tetragonal RbLiWO4 (I-4) / AM05 / calculated direct band gap 5.160 eV
monoclinic W2OF8 (C2/m), ε_biax = +3.6% in the (001) plane / r²SCAN+rVV10 (remark: without LO-TO splitting) / highest Γ-point phonon frequency 861 cm^-1
rhombohedral ZnIn2Te4 (zinc indium telluride) (R3m) / SevenNet-l3i5+D3(BJ) (machine-learned potential) / frequency of the lowest Γ-point optical mode (negative values denote imaginary frequencies) 13.05 cm^-1
trigonal Au2CrO2 (P-3m1) / r2SCAN / ρ 12.14 g/cm3 / mean distance to the closest neighbouring atom 2.082 Å / a-axis lattice constant 2.926 Å / unit cell dimension c 8.818 Å / Au-site bond distance averaged over the first neighbor shell 2.266 Å
orthorhombic AsPO4 (Cmcm) / optB86b-vdW / calculated direct band gap 4.252 eV
rhombohedral GdScO2 (R-3m), lattice fixed to that of LuScO2 / MS-B86bl / net magnetic moment μ 1.75 μ_B/atom
triclinic Na2HPS4 (P1) / r2SCAN / frequency of the lowest Γ-point optical mode (negative values denote imaginary frequencies) 59.11 cm^-1 / relative permittivity ε_r (electronic contribution, averaged over directions) 3.437 / n_avg (long-wavelength limit, mean over directions) 1.854
rhombohedral SrTiO3 (strontium titanium trioxide) (R-3) / PBEsol (remark: without LO-TO splitting) / highest Γ-point phonon frequency 689 cm^-1; vs expt.: SrTiO3 (cubic perovskite, Pm-3m): highest zone-centre phonon 544 cm⁻¹ (single crystal, 300 K, infrared ellipsometry)
trigonal Cd4Hg2STe5 (P3m1) / r2SCAN / frequency of the lowest Γ-point optical mode (negative values denote imaginary frequencies) 13.39 cm^-1
Li2CdGeSe2Te2 (Fmm2), -1% biaxial strain in the (010) plane / r2SCAN / V/N 27.3 Å³/atom
triclinic Ge4RuP4 (P1), ε_biax = -3% in the (001) plane / r2SCAN (remark: without LO-TO splitting) / highest Γ-point phonon frequency 439 cm^-1
cubic PdPtIn2 (Fm-3m), lattice fixed to that of PdNiIn2 / HSE12s / frequency of the lowest Γ-point optical mode (negative values denote imaginary frequencies) 108.8 cm^-1
trigonal NbW3TiC5 (P3m1) / PBEsol / net magnetic moment μ 0.03 μ_B/atom
BaSe2 (C2/c) / PBEsol / V/N 31.7 Å³/atom; vs expt.: volume 33.10 Å³/atom (diffraction)
orthorhombic LaLuAg2Cu2Zn6 (Imm2), ε_biax = +1.6% in the (010) plane / r2SCAN (remark: without LO-TO splitting) / highest Γ-point phonon frequency 230 cm^-1
Ti2AgGa (Fm-3m) / N12-SX / calculated band-gap energy 0.00 eV